Computed values

We ran GGA-PBEsol on Ga2Se3 (space group I41md, No. 109) (+2.4% (001) biaxial strain) and found that its average volume per atom is 28.6 Å3/atom. As measured, unstrained Ga2Se3 (Cc) has a volume of 24.56 Å³/atom (diffraction).
We ran MACE-MPA-0 (machine-learned potential) on Mg3Te2S (space group Cc, No. 9) (external pressure of 1.5 GPa) and found that its average volume per atom is 29.3 Å3/atom.
We ran GGA-PBEsol on Cs2AgAs (space group Cmcm, No. 63) and found that its average volume per atom is 35.0 Å3/atom.
We ran r2SCAN meta-GGA on Rb2Zn2OSe2 (space group C2/m, No. 12) (-1% strain applied along the [100] axis) and found that its average volume per atom is 23.9 Å3/atom.
We ran DFT-LDA on V2Al (space group I4/mmm, No. 139) and found that its average volume per atom is 13.5 Å3/atom.
We ran r2SCAN+D3(BJ) on NbTiGeSi3 (space group C2) and found that its average volume per atom is 14.4 Å3/atom.
When RbZn2BO3Cl2 (space group R32, No. 155) is calculated with r2SCAN+D4, the average volume per atom is 21.5 Å3/atom.
When ScCoAl5 (space group P4/mmm) is calculated with r2SCAN-L, the average volume per atom is 15.8 Å3/atom.